DFT results

With DFT (r2SCAN), we obtain for a neutral Mo vacancy (next to 10 Mo and 4 Ta) in Ta2Mo5 [R-3m] (28-atom cell) a density of states within about 0.4 eV of the Fermi level of 0.578 states/eV per atom. Calculations on a neutral Fe vacancy (site 2 of 4) in Hf3MoFe8 [Cm] (36-atom cell) with DFT (r2SCAN) yield a density of states within about 0.4 eV of the Fermi level of 0.682 states/eV per atom, a spin polarisation near the Fermi level of 12.33 %, a net spin moment of the cell of 48.12 μB and a largest spin moment on one atom of 2.628 μB. Calculations on a neutral Au-on-Zn antisite in Mg2Sc2Au2AgZn [P-4m2] (32-atom cell) with r2SCAN+D3(BJ) yield a density of states within about 0.4 eV of the Fermi level of 0.489 states/eV per atom. Calculations on a Ti_Co center in tetragonal CoSn2 (cobalt distannide) [I4/mcm] (1/8 substitution) with DFT-LDA yield a density of states within about 0.4 eV of the Fermi level of 0.647 states/eV per atom. Calculations on Zn substituting for Sn in Y10In3Sn3 [P-62m] (1 in 6) with hybrid DFT (HSE06) yield a density of states within about 0.4 eV of the Fermi level of 0.570 states/eV per atom. Calculations on a Cl_Se center in trigonal Zr3Se2Te4 [P-3m1] (1/8 substitution) with rVV10 yield a density of states within about 0.4 eV of the Fermi level of 0.401 states/eV per atom. With SG4, we obtain for monoclinic Zn4AgCu2 [C2/m] a density of states within about 0.4 eV of the Fermi level of 0.244 states/eV per atom. With HISS, we obtain for Hf substituting for Sc (16-fold site) in Sc3Pt7Si4 [P-1] (1 in 6) a density of states within about 0.4 eV of the Fermi level of 0.273 states/eV per atom. With hybrid DFT (HSE06), we obtain for a B_P⁰ center in tetragonal Co2LaBP [I4mm] (25-site supercell) a density of states within about 0.4 eV of the Fermi level of 0.370 states/eV per atom. Calculations on a V_Au⁰ center (site 2 of 4) in trigonal In6Au7Sb2 [P-3m1] (45-site supercell) with DFT (r2SCAN) yield a density of states within about 0.4 eV of the Fermi level of 0.377 states/eV per atom. With DFT (r2SCAN), we obtain for a P_Rh⁰ center (4-fold site) in tetragonal Rh2LaP2 [I4/mmm] (30-site supercell) a density of states within about 0.4 eV of the Fermi level of 0.367 states/eV per atom. Calculations on a Mg_i⁰ center in tetragonal Al3MgSr [I-4m2] (45-site supercell) with DFT (r2SCAN) yield a density of states within about 0.4 eV of the Fermi level of 0.280 states/eV per atom. With hybrid DFT (HSE06), we obtain for an O_i⁰ center in orthorhombic Co5Ge [Cmmm] (36-site supercell) (remark: doubtful: the cells may be in different spin or electronic states, so their differences needn't come from the stated change) a density of states within about 0.4 eV of the Fermi level of 0.253 states/eV per atom, a spin polarisation near the Fermi level of -16.39 %, a net spin moment of the cell of 52.4 μB and a largest spin moment on one atom of 2.150 μB. Calculations on a V_La⁰ center in tetragonal Al4Au3PtLa2 [P-4m2] (30-site supercell) with DFT (PBEsol) yield a density of states within about 0.4 eV of the Fermi level of 0.555 states/eV per atom. Calculations on P substituting for N in CaRuBN [P4/nmm] (1 in 8) with DFT-LDA yield a density of states within about 0.4 eV of the Fermi level of 0.377 states/eV per atom. Calculations on a V_Ge⁰ center (site 1 of 3) in tetragonal PdRh3Sr2Ge4 [P-4m2] (30-site supercell) with BEEF-vdW yield a density of states within about 0.4 eV of the Fermi level of 0.620 states/eV per atom. With MS-PBEl, we obtain for tetragonal Al10CuCoW4 [P4/mmm] a density of states within about 0.4 eV of the Fermi level of 0.264 states/eV per atom, a spin polarisation near the Fermi level of -33.12 % and a largest spin moment on one atom of 1.597 μB. Calculations on a sheet of Sc4C2F3 with DFT (PBEsol) yield a density of states within about 0.4 eV of the Fermi level of 0.285 states/eV per atom. Calculations on D024 Pt3Ti [P63/mmc] with hybrid DFT (HSE06) yield a density of states within about 0.4 eV of the Fermi level of 0.249 states/eV per atom. Calculations on a Mo_W⁰ center (next to 4 Mo and 4 W) in cubic MoW2Ta [F-43m] (32-site supercell) with DFT (r2SCAN) yield a density of states within about 0.4 eV of the Fermi level of 0.437 states/eV per atom. Calculations on a Nb_Ta center in tetragonal Pd9Ta2Mg [P4/mmm] (1/8 substitution) with DFT (PBEsol) yield a density of states within about 0.4 eV of the Fermi level of 0.497 states/eV per atom. Calculations on a Cd_Fe center in B2 FeCo (1/16 substitution) with DFT (r2SCAN) yield a density of states within about 0.4 eV of the Fermi level of 0.315 states/eV per atom, a spin polarisation near the Fermi level of -14.79 %, a net spin moment of the cell of 73.08 μB and a largest spin moment on one atom of 3.104 μB. With r2SCAN+SOC, we obtain for a Cd_Al center in tetragonal AlZn2Te4 [P-42m] (1/4 substitution) a density of states within about 0.4 eV of the Fermi level of 0.523 states/eV per atom. With hybrid DFT (HSE06), we obtain for orthorhombic CaFeO3 (calcium ferrate(IV)) [Pnma] a density of states within about 0.4 eV of the Fermi level of 0.086 states/eV per atom, a spin polarisation near the Fermi level of 99.99 % and a largest spin moment on one atom of 3.608 μB. In the lab, CaFeO3 (Pnma) shows an ordered moment of 3.5 μB (for Fe, the larger of two Fe moments, in a spiral model, at 15 K, by neutron diffraction, on a powder).